DFT results

| Crystal | Space group | System | Theory | Remark | Result | experiment |
|---|---|---|---|---|---|---|
| Al2N7Sc5 | C2/m, No. 12 | - | PBE | - | mean distance from the Al site to its 6 nearest neighbours 2.147 Å | - |
| wurtzite zinc monoselenide | P63mc, No. 186 | +2% biaxial strain in the (0001) plane | PBE | - | volume 24 Å³/atom | unstrained ZnSe (P63mc): volume = 22.39 Å³/atom (diffraction) |
| CN5Ta7W | Amm2, No. 38 | - | SevenNet-l3i5 (machine-learned potential) | - | volume 12 Å³/atom | - |
| CN2TaV2 | Amm2, No. 38 | -2.4% biaxial strain in the (001) plane | r2SCAN | - | density of states within about 0.2 eV of the Fermi level 0.559 states/eV per atom; energy relative to the unstrained cell 28.11 meV/atom; mean in-plane stress, positive in tension -20.04 GPa | - |
| potassium metatantalate | R-3, No. 148 | - | PBE0@PBE | - | theoretical band gap 7.1 eV | KTaO3 (perovskite, Pm-3m): band gap = 3.5 eV |
| indium monophosphide | R-3m, No. 166 | at 12 GPa | PBEsol+D3 | doubtful: the gap is so narrow that the bands may be inverted | hole mass (harmonic mean over directions) 0.223 m_e | InP (F-43m) at ambient pressure: hole mass = 0.6 m_e (298 K, density-of-states) |
| LaO6Ti2Y | Pm, No. 6 | on the lattice of LaYSc2O6 | PBE | - | theoretical band gap 0.0 eV | - |
| wurtzite GaSb | P63mc | -1.2% uniaxial strain along [11-20] | r2SCAN | - | theoretical smallest direct gap 0.358 eV | GaSb (P63mc): band gap = 0.84 eV (nanostructure, monochromated valence EELS onset) |
| AsRu2S | Pmm2, No. 25 | - | LDA | - | volume 15 Å³/atom | - |
| Fe9Ni | P-6m2, No. 187 | - | MACE-MPA-0 (machine-learned potential) | - | shear modulus (Hill average) 53.75 GPa; Young's modulus (Hill average) 127.4 GPa; elastic constant C11 178.9 GPa; elastic constant C12 64.84 GPa; elastic constant C13 -10.72 GPa; elastic constant C33 173.4 GPa | - |
| zinc-blende GeSi | F-43m, No. 216 | +2% uniaxial strain along [111], other dimensions held | HSE06 | - | theoretical smallest direct gap 2.223 eV | - |
| Si5C3 | P-43m | +3% biaxial strain in the (001) plane | PBE | - | volume 13 Å³/atom | - |
| AlAu | R-3m, No. 166 | - | AM05 | - | density of states within about 0.2 eV of the Fermi level 0.349 states/eV per atom; mean Fermi velocity 10.54 10⁵ m/s | - |
| Ga3InSe4 | P3m1, No. 156 | +2% biaxial strain in the (0001) plane, other dimensions held | r2SCAN+rVV10 | - | hole mass (harmonic mean over directions) 0.256 m_e; energy relative to the unstrained cell 7.372 meV/atom; mean in-plane stress, positive in tension 2.195 GPa | - |
| Fe3Ni3Pt | R3m, No. 160 | +2.4% biaxial strain in the (0001) plane | PBE | - | theoretical band gap 0.0 eV | - |
| O5WZr | Pmn21, No. 31 | +2.4% biaxial strain in the (010) plane | PET-OMAD-S (machine-learned potential) | - | energy relative to the unstrained cell 16.16 meV/atom; mean in-plane stress, positive in tension 6.958 GPa | - |
| LaLuN2 | P4/mmm, No. 123 | - | HSE06 | doubtful: the step to a band edge, which was taken from another method's bands, may not hold here | theoretical band gap 0.0 eV | - |
| Al3Co | P4/mmm, No. 123 | - | PBEsol | - | density of states within about 0.2 eV of the Fermi level 0.454 states/eV per atom; mean Fermi velocity 5.740 10⁵ m/s | - |
| Hf2N6NbTi3 | C2/m, No. 12 | -2% biaxial strain in the (001) plane | PET-MAD-S 1.6 (machine-learned potential) | - | volume 10 Å³/atom | - |
| tantalum tetratelluride | P4/mcc, No. 124 | -3.6% biaxial strain in the (001) plane, other dimensions held | PBE | - | mean in-plane stress, positive in tension -4.013 GPa | - |
| HfSe8Zr3 | I-42m, No. 121 | - | SCAN | doubtful: it includes the strain energy of another functional's geometry | energy of formation -1.2 eV/atom | - |
| niobium oxide trichloride | P42/mnm, No. 136 | at 1.5 GPa | r2SCAN+D3(BJ) | - | hole mass (harmonic mean over directions) 1.499 m_e | - |
| stannous sulfide | Pnma, No. 62 | -2.4% biaxial strain in the (010) plane | PBEsol | - | lowest optical phonon at the zone centre (negative if imaginary) 40.12 cm⁻¹ | - |
| N5Ti4Zr | Immm, No. 71 | - | r2SCAN | - | lattice constant a 3.051 Å; lattice constant b 4.336 Å; lattice constant c 15.26 Å; density 5.803 g/cm³; mean distance to the nearest neighbour 2.125 Å; shortest distance from N to its first shell of neighbours 2.114 Å | - |